C6H2N3Cl3 (P21): theory against experiment

Volume: experiment: 14.43 Å³/atom (80 K, diffraction) | calculated: r2SCAN+rVV10 13.88 Å³/atom